{"compound": "MgLaSn", "space_group": "P4/nmm", "method": "HISS+SOC", "density of states within about 0.2 eV of the Fermi level [states/eV per atom]": 0.670}
{"compound": "Ni₂Al", "space_group": "Fd-3m", "method": "r²SCAN", "lowest optical phonon at the zone centre (negative if imaginary) [cm⁻¹]": -56.40}
{"compound": "CdHgZn₂Se₄", "space_group": "P-42m", "system": "sheared by +1.5% between the [110] and [001] axes", "method": "PBEsol", "lowest optical phonon at the zone centre (negative if imaginary) [cm⁻¹]": 30.56}
{"compound": "HfZr₂TiN₄", "space_group": "Cmmm", "method": "MACE-MPA-0 (machine-learned potential)", "lowest optical phonon at the zone centre (negative if imaginary) [cm⁻¹]": 80.04}
{"compound": "LiRuCl₆", "space_group": "P-1", "method": "optPBE-vdW", "magnetic moment [μB/atom]": 0.00}
{"compound": "Al2NP", "space_group": "Pmc21", "system": "-4.5% uniaxial strain along [010]", "method": "HSE06", "computed band gap [eV]": 1.72}
{"compound": "CaF2-type nickel disilicide", "system": "ε_biax = -2.25% in the (110) plane", "method": "r²SCAN", "remark": "without LO-TO splitting", "highest zone-center phonon [cm-1]": 371}
{"compound": "ZrP2O6F2", "space_group": "P-3m1", "method": "rVV10", "remark": "doubtful", "electron effective mass [m_e]": 1.08}
{"compound": "Sn₂Ge₇Si₃", "space_group": "P3m1", "system": "sheared by +4.5% between the [1-100] and [11-20] axes", "method": "PBEsol", "energy relative to the unstrained cell [meV/atom]": 5.383, "shear stress [GPa]": 1.450}
{"compound": "Mn₆InGaC₂", "space_group": "Fm-3m", "system": "+2% uniaxial deformation along [001], cell otherwise fixed", "method": "PBEsol", "magnetic moment [μB/atom]": 0.83}
{"compound": "4H-SiC", "space_group": "P63mc", "method": "LDA", "lowest optical phonon at the zone centre (negative if imaginary) [cm⁻¹]": 191.1}
{"compound": "zinc-blende CdTe", "space_group": "F-43m", "system": "+1% uniaxial strain along [001]", "method": "HSE06", "computed smallest direct gap [eV]": 1.493, "measured": "unstrained CdTe (F-43m): band gap = 1.44 eV"}
{"compound": "CdZn₂SSe₂", "space_group": "Cm", "method": "r²SCAN", "computed band gap [eV]": 1.57}
{"compound": "LiNa₂BiCl₆", "space_group": "R3", "method": "r²SCAN", "remark": "without LO-TO splitting", "highest zone-center phonon [cm-1]": 256}
{"compound": "molybdenum diphosphide", "space_group": "Cmc2₁", "system": "-1.5% uniaxial deformation along [100], cell otherwise fixed", "method": "r²SCAN-L", "density of states within about 0.2 eV of the Fermi level [states/eV per atom]": 0.168, "energy relative to the unstrained cell [meV/atom]": 3.505, "uniaxial stress, positive in tension [GPa]": -4.774}
{"compound": "TeSe3O", "space_group": "P1", "system": "+1% biaxial strain in the (010) plane", "method": "r²SCAN", "computed band gap [eV]": 1.38}
{"compound": "YAg5", "space_group": "F-43m", "method": "PBEsol+SOC", "density of states within about 0.2 eV of the Fermi level [states/eV per atom]": 0.551}
{"compound": "TaVGa₂", "space_group": "Pm", "method": "r²SCAN", "remark": "doubtful: the cell and its end members may not have kept one structure", "energy of mixing from TaGa and VGa in the Cmcm structure [meV/atom]": 85.14}
{"compound": "ZrMoSe₃Te", "space_group": "P3m1", "system": "ε_biax = +1% in the (0001) plane", "method": "rVV10", "computed band gap [eV]": 0.00}
{"compound": "KZrF₅", "space_group": "Immm", "system": "ε_biax = -1.5% in the (001) plane", "method": "r²SCAN", "computed band gap [eV]": 6.79}
{"compound": "NbMnIrNi", "space_group": "Pmmm", "method": "r²SCAN+rVV10", "formation energy [eV/atom]": -0.38}
{"compound": "Zr₂AgZn", "space_group": "P4/mmm", "method": "AM05", "volume [Å³/atom]": 18.5}
{"compound": "zinc-blende cadmium(II) selenide", "method": "BLYP", "volume [Å³/atom]": 31.2, "measured": "CdSe (P63mc): volume = 28.05 Å³/atom (diffraction)"}
{"compound": "NbSi", "space_group": "Pnma", "method": "TPSS", "density of states within about 0.2 eV of the Fermi level [states/eV per atom]": 0.549}
{"compound": "ZnGePAs", "space_group": "Cc", "method": "HSE06", "mean distance from Zn to its 4 nearest neighbours [Å]": 2.424}
{"compound": "Pb₃ZnS₂Se₂", "space_group": "R3m", "system": "in the Pb₃CdS₂Se₂ lattice", "method": "r²SCAN", "computed band gap [eV]": 0.99}
{"compound": "Ti2Rh2AsP", "space_group": "P-4m2", "method": "r²SCAN", "volume [Å³/atom]": 16.2}
{"compound": "Hf6Se5S", "space_group": "P-62m", "method": "PET-MAD-S 1.6 (machine-learned potential)", "shear modulus (Hill average) [GPa]": 77.91, "Young's modulus (Hill average) [GPa]": 195.2, "highest zone-centre vibration of the computed cell [cm⁻¹]": 305.3, "energy of mixing from HfSe and HfS in the P63/mmc structure [meV/atom]": 8.61, "Poisson's ratio (Hill average)": 0.253, "longitudinal speed of sound in a polycrystal [km/s]": 4.627}
{"compound": "MgTiPdIn", "space_group": "P4mm", "system": "in the MgTiCuIn lattice", "method": "PBEsol", "resistivity at 300 K [μΩ cm]": 44.0}
{"compound": "bismuth oxyselenide", "space_group": "Immm", "method": "PBEsol", "hole mass (harmonic mean over directions) [m_e]": 0.746, "measured": "Bi2O2Se (I4/mmm): hole mass = 0.3 m_e (single crystal, transverse, ARPES)"}
{"compound": "ScRhNiIn", "space_group": "F-43m", "method": "HSE06", "density of states within about 0.2 eV of the Fermi level [states/eV per atom]": 0.585, "mean Fermi velocity [10⁵ m/s]": 5.258, "elastic constant C11 [GPa]": 120.7, "elastic constant C12 [GPa]": 155.3, "elastic constant C44 [GPa]": 74.54}
{"compound": "Ni₂Sn₃", "space_group": "P-3m1", "method": "r²SCAN", "formation energy [eV/atom]": 0.01}